Calculated properties

| crystal | symmetry | system | theory | remark | E_vac − E_CBM [eV] | measured |
|---|---|---|---|---|---|---|
| wurtzite GaN | P63mc | (10-10) surface, 8.4 Å film | optB88-vdW | - | 4.3 | electron affinity 4.06 eV ((10-10) face, scanning tunnelling spectroscopy in vacuum) |
| α-Al2O3(0001) surface | - | 6.5 Å film | HSE06@PBE | - | 1.5 | Al2O3 (phase not stated): electron affinity 1.35 eV |
| α-quartz SiO2(0001) surface | P3_121, trigonal | 7.3 Å film | PBE0@PBE | - | 4.0 | SiO2 (phase not stated): electron affinity 0.9 eV |
| Bi2InSbTe3Se3 | - | 2D sheet | r2SCAN+D3(BJ) | doubtful | 4.7 | - |
| AlN | F-43m | (110) surface, 18.5 Å film | LDA | - | 3.1 | AlN (phase not stated): electron affinity 1.9 eV (clean surface, approximate) |
| GaAl2As3(100) surface | Imm2, orthorhombic | 12.1 Å film | HSE06@PBE | - | 3.9 | - |
| SrCaTe2(110) surface | P4/mmm, tetragonal | 19.4 Å film | HSE06@PBE | - | 2.4 | - |
| InAlN2(100) surface | Pna2_1, orthorhombic | 14.4 Å film | PBE+D3(BJ) | - | 4.3 | - |
| ScIn3Te4(100) surface | I-42m, tetragonal | 4.1 Å film | LDA | - | 4.6 | - |
| Al2PSb(11-20) surface | P3m1, trigonal | 8.2 Å film | GGA-PBE | - | 3.9 | - |
| GeSi3H | - | 2D sheet, with F for the outermost H | HSE06@PBE | - | 6.1 | - |
| rock-salt NaCl | Fm-3m | (110) surface, 15.8 Å film | PBE+D4 | - | 1.9 | NaCl (Fm-3m): electron affinity 0.8 eV (published photoelectric threshold minus luminescence-excitation gap) |
| InN(10-10) surface | - | 6.1 Å film | vdW-DF-C09 | - | 4.5 | InN (P63mc): electron affinity 5.8 eV (approximate value) |
| β-GaSe | P63/mmc | sheet, 3 layers | HSE06@PBE | - | 3.7 | GaSe (phase not stated): electron affinity 3.35 eV |
| GaAlO3(0001) surface | R-3, rhombohedral | 13.4 Å film | HSE06@PBE | - | 2.6 | - |
| BiSb | R3m | (11-20) surface, 13.3 Å film | r²SCAN | - | 4.2 | - |